rev-vdW-DF2 gives VHfZrNbO8 [#82] (remark: doubtful: it includes the strain energy of another functional's geometry) a ΔH_f of -3.11 eV/atom. DFT-PBE predicts that a neutral Mg vacancy (site 3 of 3) in Mg5ZnO6 [C2/m] (24-atom cell) has a mean outward NN displacement Δr around the defect of 0.121 Å and a maximum host-atom displacement Δr_max of 0.143 Å. DFT (r2SCAN) gives a Bi_Si center in MoSi [#198] (Bi doping level: 25%) a lattice parameter along the a axis of 5.043 Å, a mean distance between the dopant and its 13 nearest neighbours of 2.968 Å and a volumetric strain based on volume per atom of 11.57 %. As measured, HfN (Fm-3m) has a volume of 11.53 Å³/atom (diffraction). PET-OMat-S (machine-learned potential) predicts that rock-salt HfN [Fm-3m] has a mean atomic volume of 11.6 A^3/atom. DFT-PBEsol predicts that the (001) surface of NiB [Cmcm] (5.9 Å film) has a γ_surf of 2.83 J/m². DFT-PBE gives Pt5CdP [P4/mmm] an electronic DOS in a window of about ±0.4 eV centered on the Fermi energy of 0.407 states/eV per atom. Experimentally, FeB (Pnma) has an ordered moment of 1.1 μB (for Fe, 4 K, magnetisation). DFT (LDA) predicts that beta-FeB has an electronic DOS in a window of about ±0.2 eV centered on the Fermi energy of 0.808 states/eV per atom, a spin polarization near the Fermi level of -70.61 % and a highest spin magnetic moment among all atomic sites of 1.261 μB. DFT-PBE predicts that the ReTe2(001) surface [#205] (9.8 Å thick film) has a work function of 4.56 eV. PET-OMat-S (machine-learned potential) gives a Co_Al center (next to 6 Al, 1 Cu and 4 Pt) in PtCuAl3 [#164] (1/18 substitution) a substitution energy E_sub of 1.48 eV. r2SCAN+rVV10 predicts that a neutral N_i center in wurtzite BN (36-atom supercell) has a net spin magnetisation per cell of 1 μB and a highest spin magnetic moment among all atomic sites of 0.324 μB. DFT-PBE predicts that a Rb_Cs center in CsOs2O6 [#141] (1/4 substitution) has an electronic DOS in a window of about ±0.4 eV centered on the Fermi energy of 0.608 states/eV per atom. DFT (r2SCAN) gives O3-type NaRuO2 a highest spin magnetic moment among all atomic sites of 0.871 μB. PET-OMAD-S+D3(BJ) (machine-learned potential) predicts that a neutral V_In center (site 1 of 4) in ordered InSe0.75S0.25 [#156] (pure-element reservoirs, 32-atom supercell) has a defect formation energy of 2.29 eV. RPBE gives Ni2Cu3 [#166] an electronic DOS in a window of about ±0.2 eV centered on the Fermi energy of 0.720 states/eV per atom. PET-OMat-S (machine-learned potential) gives FeSbS [#14] a ΔH_f of -0.37 eV/atom. r2SCAN+D3(BJ) gives a sheet of ordered GaSe0.5S0.5 [#186] (number of layers: 1) (remark: doubtful) a VBM depth below vacuum of 6.48 eV.